Computed values

Al6P5As (#21); DFT-LDA; calculated energy gap: 1.34 eV
Sn2GeSiO8 (Pmmm), +1.6% uniaxial strain along [100], other dimensions held; rigid-ion Morse (force field); elastic strain energy: 3.721 meV/atom; σ (uniaxial, tension positive): 7.004 GPa
Ge2Si9C (#156), biaxially strained by +1.6% in the (0001) plane; LAK; D(E) averaged from about 0.4 eV below to about 0.4 eV above EF: 0.043 states/eV per atom
Mn3NiN (#123), uniaxial [110] strain of +0.5%; PET-OMat-S (machine-learned potential); volume: 11.1 Å³ per atom; vs experiment: unstrained Mn3NiN (Pm-3m): volume = 11.74 Å³/atom (diffraction)
ordered Ga0.2Al0.8As (#44); GGA-PBE; calculated minimum vertical band gap: 1.368 eV
NbP (P-6m2), -1.5% biaxial strain in the (0001) plane; GGA-PBEsol; length of lattice vector a: 3.242 Å; unit-cell parameter c: 3.358 Å; calculated density: 6.731 g/cc; average nearest-neighbor distance: 2.514 Å; min. P–1NN distance: 2.514 Å; largest P–ligand distance in the first coordination shell: 2.514 Å; vs experiment: unstrained NbP (tetragonal, I41md): density = 6.5 g/cm³ (298 K)
Ge5SSe2Te2 (#1), Cm ordering, 0% unlike pairs; GGA-PBEsol; calculated energy gap: 0.00 eV
Pd4AuAgSn4 (Pm), +4.5% shear strain between [100] and [010]; MACE-MPA-0 (machine-learned potential); elastic strain energy: 2.171 meV/atom; τ_shear: 0.776 GPa
SnGeO4 (P21/c); GLLB-SC; calculated energy gap: 2.54 eV
Ni4AuCuSn2 (#38), uniaxial [100] strain of -0.5%; WC; D(E) averaged from about 0.2 eV below to about 0.2 eV above EF: 0.590 states/eV per atom
Lu4ScGaAl2O12 (#146), uniaxial [1-100] strain of -1.2%; GGA-PBE; calculated energy gap: 3.76 eV
Cu4Ag2GaSn (#38); WC; D(E) averaged from about 0.2 eV below to about 0.2 eV above EF: 0.261 states/eV per atom
InB2AlN4 (#156); GGA-PBEsol (remark: doubtful); mean electronic dielectric constant ε∞: 6.433
CrNbN2 (Imma); HSE; maximum spin magnetic moment on a single atom: 2.504 μB
WMoIrO9 (#99); GGA-PBEsol; volume: 13.4 Å³ per atom
Sc2InGaO6 (#164); r²SCAN (remark: without LO-TO splitting); highest optical phonon frequency at Γ: 668 cm^-1